The (001) facet of rubidium thallium gold iodide RbTlAu2I4 (I222, orthorhombic) (8.7 Å film) was studied in GGA-PBEsol, where its electron affinity (EA) equals 3.34 eV.

The (11-20) surface of Pb3Sn2Se5 (R-3m) (8.5 Å film) was studied in SCAN, where its electron affinity (EA) equals 3.56 eV.

a Hg2SiTe4(101) slab (I-42m, tetragonal) (16.7 Å film) was studied in TM, where its electron affinity (EA) equals 4.09 eV.

Within r2SCAN meta-GGA, a Ba2Br2CN2(010) slab (C2/m, monoclinic) (11.5 Å film) is found to have an electron affinity (EA) of 1.19 eV.

Within HSE06 hybrid DFT, the (110) facet of lanthanum lutetium aluminum oxide LaLu2AlO6 (Pmn21, orthorhombic) (9.3 Å film) is found to have an electron affinity (EA) of 1.44 eV.

Within r2SCAN meta-GGA, the (010) facet of rubidium lithium arsenide Rb2LiAs (Cmcm, orthorhombic) (20.5 Å film) is found to have an electron affinity (EA) of 2.50 eV.

The (11-20) facet of rubidium zinc phosphide RbZnP (P63/mmc, hexagonal) (8.1 Å film) was studied in GGA-PBEsol, where its electron affinity (EA) equals 2.20 eV.

Within TPSS, a Pb3Se3SnTe(110) slab (P4mm, tetragonal) (15.7 Å film) is found to have an electron affinity (EA) of 3.79 eV.

The (010) facet of strontium hafnium telluride Sr2HfTe4 (Pbam, orthorhombic) (6.6 Å film) was studied in TASK, where its electron affinity (EA) equals 2.96 eV.

Within PBEsol+D3(BJ), the (100) facet of barium thioaluminate (BaAl2S4) (I422, tetragonal) (3.8 Å film) is found to have an electron affinity (EA) of 2.81 eV.

Within r2SCAN+D3(BJ)-ATM, an As4Ga4SZn(11-20) slab (R3m, rhombohedral) (7.9 Å film) is found to have an electron affinity (EA) of 3.88 eV.

The (001) facet of lanthanum chromium sulfide LaCrS3 (Pnma, orthorhombic) (19.4 Å film) was studied in r2SCAN+rVV10, where its electron affinity (EA) equals 4.28 eV.

A freestanding sheet of Bi2GaSbTe6 was studied in r2SCAN+SOC (remark: doubtful), where its electron affinity (EA) equals 4.85 eV.

When MoTe2 (P63/mmc) is measured, the electron affinity is 4.14 eV (film, 5.6 nm, UPS valence edge combined with the Tauc gap). A freestanding sheet of molybdenum ditelluride (MoTe2) (P-6m2, hexagonal) (1 layer) was studied in HISS, where its electron affinity (EA) equals 3.78 eV.

A (11-20) film of KNaGe2As2 (about 8 Å thick, with Ag for the outermost Na) was studied in r2SCAN meta-GGA (remark: doubtful: the cells may differ in a second way, such as a distortion that only some of them made, so their differences needn't come from the stated change), where its electron affinity (EA) equals 2.74 eV.

Within HISS+SOC, a CdS2Te2Zn3(11-20) slab (P3m1, trigonal) (8.3 Å film) is found to have an electron affinity (EA) of 3.36 eV.